monoclinic Ba3NF3 (No. 11), F-site S (S_F), site 2e at 0.65 0.25 0.61, in equilibrium with the phases into which the crystal would decompose by r²SCAN with HSE06 band edges (remark: further charges may be stable) → formation energy with Fermi level at valence band top (charge 0) 1.55 eV, formation energy with Fermi level at valence band top (charge -1) 2.29 eV
tetragonal La2FePdN (No. 123) by r²SCAN+SOC → magnetic anisotropy constant -0.092 MJ/m³, magnetic anisotropy energy -0.058 meV per magnetic atom
orthorhombic Ag2WO4 (No. 34), on the r2SCAN structure by G0W0 from PBE → theoretical least direct gap 3.03 eV; vs expt.: optical gap 3.22 eV (at an unstated temperature, on a commercial sample)
orthorhombic Pt3GeBi2 (No. 63) by r²SCAN → field gradient Vzz (Ge) -5.44 ×10²¹ V/m²
Li3NbO4 (P2/c), C on O's site, site 4g at 0.27 0.39 0.5, in the growth that favours it most by r²SCAN with HSE06 band edges (remark: further charges may be stable) → formation energy with Fermi level at valence band top (charge +3) -4.47 eV, formation energy with Fermi level at valence band top (charge +1) 1.73 eV
orthorhombic Zr2TaAu (No. 47), Au-197 Moessbauer spectrometry by r²SCAN → quadrupole splitting (Au) -2.60 mm/s, field gradient Vzz (Au) -23.4 ×10²¹ V/m², field gradient's asymmetry (Au) 0.54
tetragonal Au2CuGa (No. 123), Au-197 Moessbauer spectrometry by r²SCAN → quadrupole splitting (Au) -1.16 mm/s, field gradient Vzz (Au) -10.5 ×10²¹ V/m², field gradient's asymmetry (Au) 0.46
monoclinic K3Os2P3 (No. 11), Os-189 Moessbauer spectrometry by r²SCAN → isomer shift against a source of ¹⁸⁹Ir (Os) 0.13 mm/s, quadrupole coupling (Os) -15.76 mm/s, field gradient Vzz (Os) -22.1 ×10²¹ V/m², field gradient's asymmetry (Os) 0.45
monoclinic Li2SrNpCl8 (No. 10) by r²SCAN+rVV10 shifted to the HSE06 gap → onset of direct absorption at 10 per μm 5.44 eV
BiSnSbO6 (P-31c), Nb on Sn's site, in the growth that favours it most by r²SCAN with HSE06 band edges → formation energy with Fermi level at valence band top (charge +1) -1.54 eV, formation energy with Fermi level at valence band top (charge 0) 1.02 eV, formation energy with Fermi level at valence band top (charge -1) 4.27 eV
trigonal RbNiIrCl6 (No. 149), Ir-193 Moessbauer spectrometry by r²SCAN+rVV10 → quadrupole splitting (Ir) 0.30 mm/s, field gradient Vzz (Ir) 1.94 ×10²¹ V/m², field gradient's asymmetry (Ir) 0.00
I4/m Ti5Te4(100) on I-43d Sc4C3(110) by r²SCAN+rVV10 (remark: this method failed a lab check: work of separation) → work of separation 1.37 J/m²
rhombohedral LaAlO3 (No. 167), O-site F complexed with the Al vacancy (F_O–V_Al) by HSE06 (remark: a level of F_O–v_Al may be missing; shallow levels aren't counted) → lowest stable charge -2 e
tetragonal ZrNi12 (No. 139) by r²SCAN+SOC → magnetic anisotropy constant -0.94 MJ/m³, magnetic anisotropy energy -0.073 meV per magnetic atom
tetragonal Au (No. 139), Au-197 Moessbauer spectrometry by r²SCAN → quadrupole splitting (Au) -0.50 mm/s, field gradient Vzz (Au) -4.67 ×10²¹ V/m², field gradient's asymmetry (Au) 0.00
orthorhombic Zn3BeO4 (No. 31), Zn-site Gd (Gd_Zn), site 2a at 0 0.15 0, in the growth that favours it most by r²SCAN with HSE06 band edges (remark: further charges may be stable) → formation energy with Fermi level at valence band top (charge +1) -1.54 eV, formation energy with Fermi level at valence band top (charge 0) 1.89 eV
As17Te83 glass by r²SCAN → static dielectric constant 25.911
triclinic RuVSe4 (No. 1) by r²SCAN+rVV10 → net moment 0.00 μB/atom
orthorhombic LaCo2In (No. 51) by r²SCAN+SOC → magnetic anisotropy constant 0.11 MJ/m³, magnetic anisotropy energy 0.029 meV per magnetic atom
monoclinic La2Y3Au2 (No. 12) by r²SCAN → field gradient Vzz (La) -9.96 ×10²¹ V/m², field gradient's asymmetry (La) 0.37, quadrupole coupling size (La) 49.6 MHz, highest NQR line (La) 10.5 MHz, field gradient Vzz (Au) 24.4 ×10²¹ V/m², field gradient's asymmetry (Au) 0.53
cubic MgCo2Ge (No. 225) by r²SCAN (remark: The state that began with all its spins parallel has moments of quite other sizes, and lies 49 meV per spin above this order in r2SCAN, which is far less than in the model. So its spins don't follow the model, and none of these values can be relied on) → Curie Weiss temperature -782 K
tetragonal Y2RuAuC (No. 123) by r²SCAN → field gradient Vzz (Au) 2.66 ×10²¹ V/m², field gradient's asymmetry (Au) 0.00, quadrupole coupling size (Au) 35.2 MHz, highest NQR line (Au) 17.6 MHz
marcasite FeS2, S-site Cl (Cl_S) by HSE06 → transition level above valence band (+1/0) 0.89 eV, transition level below conduction band (+1/0) 1.34 eV, transition level above valence band (0/-1) 1.97 eV, transition level below conduction band (0/-1) 0.26 eV
monoclinic Cu2ZrTeSeS (No. 12) by HSE06+SOC → undoped Seebeck coefficient (300 K) 551 μV/K